trigonal kalsilite (KAlSiO₄) was studied in HSE06, where its volume equals 14.6 Å³ per atom. As measured, it has a volume of 14.32 Å³/atom (diffraction).

Within r2SCAN, the (40-3) face of monoclinic Ni2 P3 Zr2 (space group C2/m, No. 12) (spin polarisation off) is found to have a work function of 4.52 eV.

Within r2SCAN, monoclinic Mo2 S3 (space group P2₁/m, No. 11) is found to have a volume of 16.7 Å³ per atom. Measurements on it find a volume of 16.48 Å³/atom (diffraction).

The (11-2) face of monoclinic Bi3 Sb1 Te2 (space group C2/c, No. 15) was studied in r2SCAN+rVV10, where its surface energy equals 0.38 J/m².

Within r2SCAN, tetragonal Fe4 Pt5 (space group I4/mmm, No. 139) is found to have a mean ε2 of the transitions between bands from 800 to 2500 nm of 37.3, a mean absorption of a small sphere in water from 700 to 1350 nm of 3.9 μm² per μm³ and a mean absorption of a small sphere in water from 400 to 700 nm of 11.1 μm² per μm³.

Within r2SCAN+U, rhombohedral Mg2 Mn1 O6 W1 (space group R3, No. 146) is found to have a density of 5.88 g/cm³ and an energy above competing phases of 31 meV/atom.

Within Boltzmann equation in r2SCAN, with Mg's mass set to 112.4, trigonal ordered Mg₀.₁₂₅Cd₀.₈₇₅O (space group P3m1, No. 156) (temperature: 300, mass of: Mg, mass: 112.4) is found to have a mean lattice thermal conductivity at 300 K by the Boltzmann equation in r2SCAN, with one element's mass changed of 7.88 W/(m K), a lattice thermal conductivity in its best direction at 300 K by the Boltzmann equation in r2SCAN, with one element's mass changed of 9.59 W/(m K), a lattice thermal conductivity in its worst direction at 300 K by the Boltzmann equation in r2SCAN, with one element's mass changed of 7.03 W/(m K), a ratio of the best direction's lattice thermal conductivity to the worst's at 300 K by the Boltzmann equation in r2SCAN, with one element's mass changed of 1.36, a mean lattice thermal conductivity with one isotope of each element at 300 K by the Boltzmann equation in r2SCAN, with one element's mass changed of 8.17 W/(m K) and a mean width of the phonons, as a share of their frequency, at 300 K by the Boltzmann equation in r2SCAN, with one element's mass changed of 1.36 %.

Sr3Hf2O7 (space group Ccce) was studied in HSE06, where its calculated band gap equals 5.76 eV.

The (100) face of tetragonal Cu1 Pd6 Zr1 (space group P4/mmm, No. 123) was studied in r2SCAN, where its surface energy equals 1.70 J/m².

Within HSEsol, orthorhombic Cd1 Cs1 Sm1 Te3 (space group Cmcm, No. 63) (remark: 4f levels left out) is found to have a calculated least direct gap of 2.14 eV and a calculated band gap with spin-orbit coupling of 1.82 eV.

monoclinic Ga1 La1 Se2 (space group Pm, No. 6) was studied in G0W0 from r2SCAN (with r2SCAN's spin-orbit coupling added), where its calculated least direct gap by G0W0 with spin-orbit coupling equals 1.83 eV and its calculated excess of the least direct gap over the band gap by G0W0 with spin-orbit coupling equals 0.76 eV.

orthorhombic Cd1 La1 Rb1 Te3 (space group Cmcm, No. 63) was studied in HSE06, where its calculated least direct gap equals 2.40 eV and its calculated band gap with spin-orbit coupling equals 2.12 eV.

triclinic CaGe₂O₅ was studied in HSE06, where its calculated band gap equals 4.61 eV.

The (01-15) face of rhombohedral Al3 Fe1 Ho2 (space group R-3m, No. 166) was studied in r2SCAN+rVV10, where its work function equals 3.69 eV.

Within r2SCAN, the (031) face of orthorhombic Au1 K3 Te1 (space group Pnma, No. 62) is found to have a surface energy of 0.19 J/m².

trigonal Bi2 Sn2 Te5 (space group P-3m1, No. 164) was studied in Boltzmann equation in r2SCAN+rVV10, where its share of the lattice thermal conductivity that is tunnelling between modes at 300 K by the Boltzmann equation in r2SCAN equals 19.53 % and its mean width of the phonons, as a share of their frequency, at 300 K by the Boltzmann equation in r2SCAN equals 3.23 %.